DFT results

La4GeAsSe2 [#74], Imma configuration, 62% heteroatomic pairs; r2SCAN meta-GGA; volume per atom: 29.5 Å3/atom
Mo4NbAl3 [#123], -0.5% biaxial strain parallel to (100); PET-OMat-S (machine-learned potential); volume per atom: 15.8 Å3/atom
CoY4Te3 [#65]; r2SCAN meta-GGA; volume per atom: 28.2 Å3/atom
Ta2RuCu [#123]; PET-OMat-S (machine-learned potential); volume per atom: 15.5 Å3/atom
Al6P2AsSb3 [#156]; PBEsol+D3(BJ); volume per atom: 24.7 Å3/atom
InCu6Ni [#187]; PET-OMat-S (machine-learned potential); volume per atom: 12.9 Å3/atom
Cd2HgSSe2 [#8]; DFT-LDA; volume per atom: 26.6 Å3/atom
CoIrSi4 [#166]; r2SCAN meta-GGA; volume per atom: 13.9 Å3/atom
SbS [#164]; rev-vdW-DF2; volume per atom: 25.4 Å3/atom
W2RuAg [P4/mmm]; DFT (PBEsol); volume per atom: 15.0 Å3/atom
antimony trisulfide (Sb2S3) [#167], at 1 GPa; DFT (PBEsol) (remark: doubtful: it relaxed to a cell whose proportions differ from the given one's by over 8%); volume per atom: 25.3 Å3/atom; vs expt.: Sb2S3 (Pnma) at ambient pressure: volume = 24.37 Å³/atom (diffraction)
Al2CuTi2 [#107], +2% biaxial strain parallel to (001); DFT (PBEsol); volume per atom: 15.0 Å3/atom
CaUO4 [R-3m]; DFT (PBEsol); volume per atom: 12.5 Å3/atom
IrSi [P21/c], +2.4% biaxial strain in the (001) plane; HSE06 hybrid DFT; volume per atom: 13.9 Å3/atom; vs expt.: unstrained IrSi (Pnma): volume = 13.99 Å³/atom (diffraction)
CuCo3Nb2 [#166], -2% biaxial strain parallel to (10-10); r2SCAN meta-GGA; volume per atom: 12.4 Å3/atom
La5LuSb6 [C2/m]; r2SCAN meta-GGA; volume per atom: 34.1 Å3/atom
strontium orthostannate (Sr2SnO4) [#138], uniaxial strain ∥ [001]: +0.5%; PET-OMAD-S+D3(BJ) (machine-learned potential); volume per atom: 14.5 Å3/atom
sodium selenate (Na2SeO4) [#63]; r2SCAN meta-GGA; volume per atom: 13.6 Å3/atom; vs expt.: Na2SeO4 (Fddd): volume = 13.94 Å³/atom (diffraction)
Mo3W [#10], uniaxial strain ∥ [001]: +1.5%; r2SCAN meta-GGA; volume per atom: 15.9 Å3/atom
Al2Cr4SiC [#187], at 6 GPa; DFT (PBEsol); volume per atom: 11.3 Å3/atom
Cs4RuO4 [C2/m]; MACE-MPA-0 (machine-learned potential); volume per atom: 25.7 Å3/atom
RuScHf [#47]; PET-OMat-S (machine-learned potential); volume per atom: 18.9 Å3/atom
tetragonal cesium superoxide [#139], -1.2% biaxial strain parallel to (001); r2SCAN meta-GGA; volume per atom: 22.6 Å3/atom; vs expt.: unstrained CsO2 (I4/mmm): volume = 24.55 Å³/atom (diffraction)
NiTi4Hf2Sb [#6]; CHGNet 0.3.0 (machine-learned potential); volume per atom: 18.1 Å3/atom
ZnSnPbSe3 [#107], at 1 GPa; DFT (PBEsol); volume per atom: 24.5 Å3/atom
Ti2HfSe6 [#12]; optPBE-vdW; volume per atom: 24.1 Å3/atom
ReTaTe4 [#51]; r2SCAN+rVV10; volume per atom: 26.3 Å3/atom
SnGe7C2 [#119], uniaxial strain ∥ [100]: +1.5%; r2SCAN meta-GGA; volume per atom: 19.2 Å3/atom
Sr3Sc2O6 [I4/mmm]; HSE06 hybrid DFT; volume per atom: 15.1 Å3/atom
antimony trioxide (Sb2O3) [#11]; rev-vdW-DF2; volume per atom: 17.5 Å3/atom; vs expt.: Sb2O3 (Fd-3m): volume = 17.34 Å³/atom (diffraction)
Mg3Nb6O11 [P-3m1], -0.75% biaxial strain in the (0001) plane; MACE-MPA-0 (machine-learned potential); volume per atom: 12.2 Å3/atom; vs expt.: unstrained Mg3Nb6O11 (P-3m1): volume = 11.80 Å³/atom (diffraction)
β-gallium(III) selenide, uniaxial strain ∥ [001]: -2%; DFT (PBEsol); volume per atom: 24.2 Å3/atom; vs expt.: unstrained Ga2Se3 (Cc): volume = 24.56 Å³/atom (diffraction)